{"formula": "MgFeAl2Cr2O8", "sg": "Imm2", "xc": "r2SCAN meta-GGA", "calculated minimum direct band gap [eV]": 0.91}
{"formula": "Zn(IO3)2", "sg": "P21", "xc": "PBE0", "calculated minimum direct band gap [eV]": 5.70, "calculated E_gap with SO coupling [eV]": 5.61, "D_calc [g/cc]": 5.00, "E_compound − E_competing phases [meV atom⁻¹]": -91, "experiment": "optical gap = 3.9 eV (at room temperature, by optical absorption); Zn(IO3)2 (phase not stated): density = 5.063 g/cm³ (278 K)"}
{"formula": "trigonal GaInTe2", "sg": "P-3m1, #164", "xc": "HSE06 hybrid DFT", "calculated minimum direct band gap [eV]": 1.01, "calculated E_gap with SO coupling [eV]": 0.75}
{"formula": "NaBe6Br13", "sg": "R-3", "xc": "HSE06 hybrid DFT", "calculated minimum direct band gap [eV]": 4.34}